Pt₂AgGa₂ (P3̄m1), in the unit cell of Pt₂ZnGa₂ by DFT (PBEsol) → N(E) within ~0.2 eV of EF 0.321 states/eV per atom
ZnTaN₂ (P4/mmm) by TPSS → N(E) within ~0.2 eV of EF 0.202 states/eV per atom, mean Fermi velocity ⟨vF⟩ 8.302 10⁵ m/s
MgLaAlPb₂ (P3m1) by HISS → N(E) within ~0.2 eV of EF 0.113 states/eV per atom
La₃MnSb (P4mm) by DFT (PBEsol) → N(E) within ~0.2 eV of EF 0.659 states/eV per atom
AuRh₃ (P6̄m2), in the unit cell of IrRh₃ by v2-sregTM → N(E) within ~0.2 eV of EF 1.579 states/eV per atom, mean Fermi velocity ⟨vF⟩ 3.041 10⁵ m/s
LaRuGe₂ (R3̄m), in the unit cell of LaNiGe₂ by DFT (PBEsol) → N(E) within ~0.2 eV of EF 0.579 states/eV per atom, mean Fermi velocity ⟨vF⟩ 4.276 10⁵ m/s, ρ0λ averaged over transport directions 13.94 10⁻¹⁶ Ω m², bulk resistivity × MFP, basal plane 10.51 10⁻¹⁶ Ω m², out-of-plane (c-axis) ρλ product 40.23 10⁻¹⁶ Ω m²
RhPb₂ (Fm3̄m) by SCAN → N(E) within ~0.2 eV of EF 0.469 states/eV per atom, mean Fermi velocity ⟨vF⟩ 7.729 10⁵ m/s
CSi₃ (C2/m) by DFT (PBEsol) → N(E) within ~0.2 eV of EF 0.160 states/eV per atom
SrCaPt₂Ga (Imm2) by DFT (PBEsol) → N(E) within ~0.2 eV of EF 0.403 states/eV per atom, Hill shear modulus 36.17 GPa, polycrystalline Young's modulus (Hill) 94.41 GPa, Poisson's ratio (Hill) 0.305, vL (polycrystal) 3.803 km/s, polycrystalline shear wave velocity 2.014 km/s
cubic ReO3 (Pm-3m), +1% uniaxial strain along [111] by DFT (PBEsol) → N(E) within ~0.2 eV of EF 0.220 states/eV per atom, mean Fermi velocity ⟨vF⟩ 8.701 10⁵ m/s, isotropically averaged Drude plasma energy 5.801 eV, free-carrier plasma energy in the ab plane 5.772 eV, Drude ħω_p (c-axis component) 5.857 eV, ρ0λ averaged over transport directions 13.03 10⁻¹⁶ Ω m²; vs experiment: ReO3 (Pm-3m): plasma energy = 5.5 eV (by Drude analysis of optical data, on a bulk sample); unstrained ReO3 (Pm-3m): plasma energy = 5.5 eV
AuPd₂Sn (P4/mmm), in the unit cell of AuAg₂Sn by DFT (PBEsol) → N(E) within ~0.2 eV of EF 0.499 states/eV per atom, mean Fermi velocity ⟨vF⟩ 5.329 10⁵ m/s, isotropically averaged Drude plasma energy 5.100 eV, free-carrier plasma energy in the ab plane 4.648 eV, Drude ħω_p (c-axis component) 5.902 eV, ρ0λ averaged over transport directions 11.89 10⁻¹⁶ Ω m²
V3Pt5 (Amm2) by r2SCAN meta-GGA → N(E) within ~0.2 eV of EF 0.944 states/eV per atom
Cu3Au-type NbIr₃, uniaxial [110] strain of +3% by OFR2 → N(E) within ~0.2 eV of EF 0.401 states/eV per atom, mean Fermi velocity ⟨vF⟩ 6.050 10⁵ m/s, strain energy Es 20.62 meV atom⁻¹, applied uniaxial stress (σ > 0 for tension) 14.57 GPa
Cu₂SnTe₃ (Imm2) by LDA+U → N(E) within ~0.2 eV of EF 0.113 states/eV per atom
Ti₃Ru (Fm3̄m) by r2SCAN meta-GGA → N(E) within ~0.2 eV of EF 0.689 states/eV per atom, mean Fermi velocity ⟨vF⟩ 4.242 10⁵ m/s, spin polarization near EF 0.66 %, max. atomic spin moment ms 1.369 μ_B, isotropically averaged Drude plasma energy 5.103 eV, ρ0λ averaged over transport directions 10.22 10⁻¹⁶ Ω m²
Hf₂ZrPb₃ (Cmmm) by OFR2 → N(E) within ~0.2 eV of EF 0.388 states/eV per atom
MoNi (Pmma) by optB88-vdW → N(E) within ~0.2 eV of EF 0.929 states/eV per atom, mean Fermi velocity ⟨vF⟩ 3.176 10⁵ m/s
3R-NbS₂, +2.25% [112̄0]/[11̄00] shear strain by r²SCAN+D3(BJ)-ATM+SOC → N(E) within ~0.2 eV of EF 0.907 states/eV per atom, mean Fermi velocity ⟨vF⟩ 2.193 10⁵ m/s, strain energy Es 1.818 meV atom⁻¹, shearing stress (τ) 1.310 GPa
RhCu₂Al₃ (P3̄m1) by HSE06 hybrid DFT → N(E) within ~0.2 eV of EF 0.175 states/eV per atom
TiNb₂Mo₃ (Cmmm) by r2SCAN meta-GGA → N(E) within ~0.2 eV of EF 0.872 states/eV per atom, isotropically averaged Drude plasma energy 6.702 eV, ρ0λ averaged over transport directions 7.214 10⁻¹⁶ Ω m²
Hf₂S (P6₃/mmc) by HSEsol → N(E) within ~0.2 eV of EF 0.309 states/eV per atom
Hf₃Te₅Se (R3), in the unit cell of Ti₃Te₅Se by rVV10 → N(E) within ~0.2 eV of EF 0.324 states/eV per atom
CaScTiPt₂ (I4̄m2) by rVV10 → N(E) within ~0.2 eV of EF 0.870 states/eV per atom
In₄Te₃ (R3̄m) by HSE06 hybrid DFT → N(E) within ~0.2 eV of EF 0.434 states/eV per atom